Rb3PtVO4 (space group Cmcm) was studied in PBE+U, where its volume equals 20 Å³ per atom.
Within GLLB-SC, ordered In0.8Ga0.2P0.8As0.2 (space group Cm) is found to have an electron effective mass of 0.07 electron masses.
Within r2SCAN, Fe (space group Im-3m) (started as bcc) is found to have a density of states within about 0.2 eV of the Fermi level of 0.594 states/eV per atom, a mean Fermi velocity of 5.104 10⁵ m/s, a spin polarisation near the Fermi level of -64.34 % and a largest spin moment on one atom of 2.742 μB. Experiment gives it an ordered moment of 2.2 μB (bcc, for Fe, 0 K, neutron diffraction).
Within WC, MoNi2 (space group I4/mmm) is found to have a density of states within about 0.2 eV of the Fermi level of 0.777 states/eV per atom and a mean Fermi velocity of 1.817 10⁵ m/s.
Ir6Pt (space group R-3m) (+1% strain applied along the [0001] axis) was studied in PBE, where its mean transverse strain equals -0.222 %.
Within PBEsol, ordered Ti0.5Zr0.5O2 (space group P-4m2) is found to have a volume of 10 Å³ per atom.
CuBiPCl (space group P3m1) was studied in PBE+D3(BJ) (remark: doubtful), where its electron effective mass equals 0.43 electron masses.
SiGe5 (space group I-4m2) (pressure: 3 GPa) was studied in Tersoff (force field) (remark: without LO-TO splitting), where its highest zone-center phonon equals 452 cm⁻¹.
Cs2RbBiH6 (space group Fm-3m) was studied in WC, where its theoretical band gap equals 1.9 eV.
BiScSTe2 (space group R3m) was studied in MACE-MPA-0+D3(BJ) (machine-learned potential), where its bulk modulus equals 36 GPa.
rock-salt TaC (space group Fm-3m) (+0.75% uniaxial strain along [111]) was studied in PBEsol, where its density of states at the Fermi level equals 0.320 states/eV per atom, its mean Fermi velocity equals 9.580 10⁵ m/s, its energy relative to the unstrained cell equals 0.793 meV/atom and its uniaxial stress, positive in tension equals 3.211 GPa.
GeHg2SnO5 (space group P3m1) was studied in PBE+D3, where its theoretical band gap equals 0.0 eV.
Within PBE+D3(BJ), Ga4GeS8 (space group C2/m) is found to have a mean distance from the S site to its first shell of neighbours of 2.380 Å.
Within PBE, Sb2GaP2As (space group P3m1) (remark: doubtful: it relaxed to a cell whose proportions differ from the given one's by over 8%) is found to have a density of states within about 0.2 eV of the Fermi level of 0.206 states/eV per atom.
Within PBE, LaFe2P2 (space group I4/mmm) (-0.8% biaxial strain in the (001) plane) is found to have a lattice constant a of 3.786 Å, a lattice constant c of 11.04 Å, a density of 6.558 g/cm³, a mean distance to the nearest neighbour of 2.385 Å, a shortest distance from La to its first shell of neighbours of 3.145 Å and a longest distance from La to its first shell of neighbours of 3.347 Å. When unstrained LaFe2P2 (I4/mmm) is measured, a = 3.838, c = 11.006 Å (295 K).
ZrSi3O8 (space group Pm) was studied in PBEsol, where its mean distance from the Si site to its 5 nearest neighbours equals 1.737 Å.